{"compound": "ZnNi3Sr2Ge4", "space_group": "P-4m2, no. 115", "method": "SevenNet-l3i5 (machine-learned potential)", "atomic volume [Å³ per atom]": 18.2}
{"compound": "Al3Pt5", "space_group": "Pbam, no. 55", "method": "BEEF-vdW", "atomic volume [Å³ per atom]": 15.0}
{"compound": "RhSi2", "space_group": "Fm-3m, no. 225", "method": "PET-MAD-S 1.6 (machine-learned potential)", "frequency of the lowest Γ-point optical mode (negative values denote imaginary frequencies) [cm⁻¹]": 264.6}
{"compound": "Zn3PbTe4", "space_group": "Pm-3m", "method": "DFT (r2SCAN)", "DOS within ~0.2 eV of E_F [states/eV per atom]": 0.231}
{"compound": "PbSi6C3Ge4", "space_group": "R3m, no. 160", "method": "PET-MAD-S 1.6 (machine-learned potential)", "atomic volume [Å³ per atom]": 17.5}
{"compound": "Al6Ag6Ti", "space_group": "Immm, no. 71", "method": "EAM (force field)", "Hill-averaged shear modulus G_H [GPa]": 25.86, "E_Hill [GPa]": 70.52, "Poisson's ratio ν_H in the Hill approximation": 0.363, "longitudinal wave velocity of the polycrystalline aggregate [km/s]": 4.496, "polycrystalline transverse sound velocity [km/s]": 2.083, "Debye temperature from elastic wave velocities [K]": 264.8}
{"compound": "CoRb2F4", "space_group": "I4/mmm, no. 139", "system": "spin-paired calculation", "method": "DFT-PBEsol", "DOS within ~0.4 eV of E_F [states/eV per atom]": 0.593, "ΔE vs. the FM-initialized calculation [meV per Co atom]": 650.7}
{"compound": "VRbN2", "space_group": "Fd-3m, no. 227", "system": "using the CsVN2 cell parameters", "method": "DFT (LDA)", "average electron effective mass [m0]": 0.19}
{"compound": "AgNCO", "space_group": "Cmcm, no. 63", "system": "under 8 GPa pressure", "method": "rev-vdW-DF2", "calculated smallest valence-to-conduction band gap at the same k-point [eV]": 1.770}
{"compound": "La4Pt2Pd2As3P", "space_group": "C2", "system": "-1% biaxial strain in the (001) plane", "method": "DFT-PBEsol", "mean biaxial stress (tension positive) [GPa]": -2.882}
{"compound": "Mo3ZrS8", "space_group": "Imm2, no. 44", "system": "-2% (010) biaxial strain", "method": "GFN1-xTB (tight binding)", "remark": "doubtful: it relaxed to a cell whose proportions differ from the given one's by over 8%", "calculated smallest valence-to-conduction band gap at the same k-point [eV]": 0.075}
{"compound": "ZrTiO4 (zirconium titanate)", "space_group": "P-421m, no. 113", "system": "under uniaxial strain of -1% in the [001] direction", "method": "DFT-PBEsol", "remark": "without LO-TO splitting", "top zone-centre optical mode [cm⁻¹]": 784, "observed": "unstrained ZrTiO4 (alloy, Pbcn): highest zone-centre phonon 799 cm⁻¹ (Raman spectroscopy)"}